DFT results

Calculations on Au2In2SeS3 [C2] with r²SCAN+D3(BJ)-ATM yield an average volume per atom of 24.8 Å^3/atom.
Measurements on Ti3Hg (Pm-3m) find a volume of 18.07 Å³/atom (diffraction). With revPBE, we obtain for Ti3Hg [Pm-3m] an average volume per atom of 18.1 Å^3/atom.
Calculations on Ga2Al5P2As5 [R3m] (-1.5% uniaxial strain along [1-100]) with PET-MAD-S 1.6 (machine-learned potential) yield an E(ε) − E(0) of 1.724 meV atom⁻¹ and a uniaxial stress (+ tensile, − compressive) of -1.658 GPa.
As measured, Sc2O3 (cubic, Ia-3) has a band gap of 6.0 eV. Calculations on Sc2O3 [R-3c] with r²SCAN yield a computed band-gap energy of 4.75 eV.
With SevenNet-0+D3(BJ) (machine-learned potential), we obtain for As2Sb2SeTe5 [Pm] an average volume per atom of 28.5 Å^3/atom.
With SevenNet-0 (machine-learned potential), we obtain for Ta3AlC2 [P63/mmc] (-1.5% biaxial strain in the (10-10) plane) an E(ε) − E(0) of 5.437 meV atom⁻¹ and a ⟨σ_∥⟩ (tension positive) of -4.372 GPa.
With r²SCAN, we obtain for TaSiGe2 [P-4m2] a formation energy per atom of 0.67 eV/atom.
Calculations on PdAu [R-3m] (+2.4% biaxial strain in the (0001) plane) with PET-MAD-S 1.6 (machine-learned potential) (remark: without LO-TO splitting) yield a top zone-centre optical mode of 193 cm-1.